DFT results

Hf2Ti2CN3 [R-3m] / DFT (PBE) / lattice constant a: 3.150 Å / lattice constant c: 30.44 Å
WSeS [P-3m1], neutral S vacancy (site 1 of 2), 36-atom cell, from the pure elements / PET-MAD-S 1.6 (machine-learned potential) (remark: doubtful: it includes the strain energy of another functional's geometry) / formation energy: 3.54 eV
Fe4CoNi3Al8 [Pm-3m, cubic] / PET-OMat-S (machine-learned potential) / bulk modulus: 173 GPa
TlBi2 [P6/mmm, hexagonal] / r2SCAN meta-GGA / calculated band gap: 0.00 eV; vs measured: band gap 0 eV (a metal, no gap)
Ga3PAsSb [Imm2], neutral Ga vacancy (next to 2 As and 2 P), 30-atom cell, from the pure elements / DFT (PBEsol) / formation energy: 3.07 eV
In4AlP3As2 [Cm] / DFT-LDA / mean electron effective mass: 0.04 m_e
HfSnS4 [Imma, orthorhombic] / HSE06@PBE / calculated smallest direct gap: 1.080 eV
VO2 (vanadium dioxide), thin (100)-oriented layer, about 9 Å thick, with selenium in place of the outermost oxygen / DFT (PBE) / density of states within about 0.2 eV of the Fermi level: 0.466 states/eV per atom / spin polarisation near the Fermi level: 71.74 % / largest spin moment on one atom: 1.431 μB
In4Al3GaS4Se4 [Pm] / HSE06+D3(BJ) (remark: doubtful: it includes the strain energy of another functional's geometry) / energy of mixing from InGaSSe and InAlSSe in the Pm structure: -1.857 meV/atom
V4Zn5 [I4/mmm, tetragonal], In_Zn center (8-fold site), 20% In doping / vdW-DF2 (remark: doubtful: the average over energy may be far from the value at the Fermi level itself, and can even change the other way) / density of states within about 0.4 eV of the Fermi level: 0.609 states/eV per atom
CaNiZnP2 [I-4m2, tetragonal], Ag_Ni center, 1 of 5 replaced / DFT (PBEsol) / substitution energy: 1.06 eV
NiCu [P4/nmm, tetragonal], (001) slab, 14.1 Å thin film / DFT (PBEsol) / net magnetic moment: 0.19 μB/atom
CeS (cerium monosulfide), thin (110)-oriented layer, about 10 Å thick, with manganese in place of the outermost cerium / DFT (PBE) (remark: doubtful) / calculated band gap: 0.00 eV
Cs2AgYCl6 [I4/mmm, tetragonal], Te_Cl center, 1 of 18 replaced / HSE06@PBE / calculated widest gap near the Fermi level: 2.596 eV / calculated gap between filled and empty levels: 1.083 eV / net spin moment of the cell: 1 μB / largest spin moment on one atom: 0.336 μB
CoAuPb4 [I422, tetragonal], (100) slab, 13.8 Å thin film / DFT-LDA / work function: 3.98 eV
Sc2GeSiO7 [Cm, monoclinic] / DFT (PBEsol) / mean electronic relative permittivity: 3.735 / long-wavelength refractive index (mean over directions): 1.933
Na3Bi (sodium bismuthide) [Fm-3m, cubic], (110) slab, 8.1 Å thin film / DFT (PBE) (remark: doubtful: it includes the strain energy of another functional's geometry) / surface energy: 0.39 J/m2
GeTe (germanium telluride), thin (11-20)-oriented layer, about 8 Å thick, with cadmium in place of the outermost germanium / DFT-LDA / electron affinity: 4.55 eV
diamond-cubic Ge [Fd-3m], (111) surface, 13.3 Å film, hydrogen-capped / DFT (PBEsol) / electron affinity: 4.21 eV
WMoCuAl5 [P4/mmm, tetragonal], Mo_Cu⁰ center, 32 atoms per supercell, pure elements as reference / MACE-MPA-0 (machine-learned potential) / formation energy: 0.55 eV
Ge2NPO [Cc], (010) surface, 12.4 Å film / DFT (PBEsol) / surface energy: 0.96 J/m2
Cu3Si (tricopper silicide) [I4/mmm, tetragonal], (100) slab, 5.4 Å thin film / DFT (PBEsol) / mean distance to the nearest neighbour: 2.472 Å / distance between the film's outermost nuclei: 3.598 Å / shortest distance between two atoms: 2.445 Å
InGaN2 [Pmc21, orthorhombic] / HSE06@PBE / calculated widest gap near the Fermi level: 1.392 eV / calculated gap between filled and empty levels: 1.392 eV; vs measured: In0.5Ga0.5N (alloy, wurtzite, P63mc): band gap 1.75 eV (film, 295 K, optical absorption)
Na6SO5 [P3, trigonal] / PBE+D3(BJ) (remark: doubtful: it includes the strain energy of another functional's geometry) / formation energy: -1.12 eV/atom